Calculated properties

formula  space group  case  expt.  functional  remark  result
TiW3  P2/m  +0.75% uniaxial strain along [001]  -  EAM (force field)  -  strain energy 0.855 meV/atom; uniaxial stress (tension positive) 2.239 GPa
rhombohedral HgZnSTe  R3m, rhombohedral  +1.5% uniaxial strain along [11-20]  -  GGA-PBE  -  mean atomic volume 28.2 Å³/atom
rhombohedral La2NP  R-3m, rhombohedral  +1% biaxial strain in the (0001) plane  -  r²SCAN  -  mean atomic volume 23.2 Å³/atom
rhombohedral HgMgSeTe  R3m, rhombohedral  -  -  GGA-PBEsol  -  DOS within ~0.2 eV of EF 0.315 states/eV per atom; average Fermi velocity 4.455 10⁵ m/s
trigonal PbSiP2  P3m1, trigonal  -  -  PBE+D3  -  mean atomic volume 26.2 Å³/atom
monoclinic Ag3In  Cm, monoclinic  -  -  PET-MAD-S 1.6 (machine-learned potential)  -  E_form 0.01 eV per atom
tetragonal ordered AlP0.8As0.2  I-4, tetragonal  -3% biaxial strain in the (001) plane, other dimensions held  -  r²SCAN  -  electron effective mass 0.31 m0
triclinic HfGeSi2N4O2  P1, triclinic  -  -  MACE-MPA-0 (machine-learned potential)  -  E_form -1.51 eV per atom
trigonal YScInN3  P3m1, trigonal  -  -  WC  -  electron effective mass 0.47 m0
tetragonal Sr2BiTaO6  P4/mmm, tetragonal  -  -  GGA-PBEsol  -  mean atomic volume 15.2 Å³/atom
monoclinic IrRh2Co3  Cm, monoclinic  -  -  DFT-LDA  doubtful: it includes the strain energy of another functional's geometry  E_form 0.06 eV per atom
tetragonal Ba2LiGaO4  P4/mmm, tetragonal  -  -  GGA-PBEsol  doubtful  direction-averaged hole mass mh (harmonic mean) 1.227 m0
tetragonal Cu2InSn  P4/mmm, tetragonal  -  -  GGA-PBEsol  -  mean atomic volume 17.5 Å³/atom
beta-NaBH4  P42/nmc, tetragonal  -  -  AM05  -  mean atomic volume 9.3 Å³/atom
wurtzite GaN  -  at 7.5 GPa  GaN (wurtzite, P63mc) at ambient pressure: band gap 3.39 eV (298 K)  PBE0@PBE  -  theoretical smallest direct gap 3.907 eV
zinc blende Si0.5Sn0.5  -  -  -  GGA-PBE  -  E_form 0.16 eV per atom
Pb2ZrTiO6  P4/mmm  at 5 GPa, started as P4/mmm  -  GGA-PBEsol  -  theoretical smallest direct gap 2.216 eV
rhombohedral GaB4N5  R3m, rhombohedral  +2% biaxial strain in the (10-10) plane  -  PET-OMat-S (machine-learned potential)  -  strain energy 12.82 meV/atom; average of the two in-plane principal stresses (tension taken as positive) 14.11 GPa
hexagonal CaTe  P63/mmc, hexagonal  -  -  r²SCAN0  -  theoretical smallest direct gap 4.071 eV
cubic Co  Fm-3m, cubic  spins alternating (111) planes  Co (close-packed cubic, Fm-3m): saturation moment per atom 1.7 μB  r²SCAN  -  magnetization M 0.00 μ_B/atom
orthorhombic TaNBr  Cmmm, orthorhombic  at 6 GPa  -  GGA-PBE  -  DOS within ~0.2 eV of EF 0.413 states/eV per atom
Au2Bi2PNCl2  R3m  at 4.5 GPa  -  rVV10  -  volumetric strain -8.419 %
In3Al2GaSe6  -  two-dimensional (2D) nanosheet, +0.75% uniaxial strain along a shortest lattice vector  -  GGA-PBE  doubtful  electron affinity χ 4.54 eV
hexagonal TaVN2  P-6m2, hexagonal  +2.4% biaxial strain in the (10-10) plane  -  GGA-PBE  -  average of the two in-plane principal stresses (tension taken as positive) 16.74 GPa
orthorhombic Sr2RuO2S2  Imm2, orthorhombic  +1.5% uniaxial strain along [001]  -  GGA-PBE  -  longest O bond length in the first coordination shell 2.013 Å; ⟨ε⊥⟩ -0.321 %
δ-WN  P-6m2  -1% biaxial strain in the (0001) plane  unstrained WN (P-6m2): volume 10.23 Å³/atom (diffraction)  GGA-PBEsol  -  mean atomic volume 10.0 Å³/atom
tetragonal NaLiFe2P2  P4mm, tetragonal  -1% biaxial strain in the (001) plane  -  GGA-PBE  -  DOS within ~0.2 eV of EF 0.459 states/eV per atom
tetragonal PbSnO3  I4/m, tetragonal  -  PbSnO3 (Fd-3m): band gap 2.8 eV (powder, UV-vis diffuse reflectance)  GGA-PBE  -  theoretical electronic band gap 1.27 eV
TiSSe  -  two-dimensional (2D) nanosheet  -  GGA-PBEsol  -  DOS within ~0.2 eV of EF 0.254 states/eV per atom; mean 2D Young's modulus 65.95 N/m
orthorhombic Cs4Si3Se3  Fmm2, orthorhombic  -  -  AM05  doubtful: it includes the strain energy of another functional's geometry  E_form -0.48 eV per atom
rhombohedral Cs2MnNiF6  R3m, rhombohedral  -  -  PBE+U  -  max. atomic spin moment ms 4.670 μ_B
triclinic Ga8SnGeO16  P-1, triclinic  -  -  GGA-PBEsol  -  direction-averaged hole mass mh (harmonic mean) 3.077 m0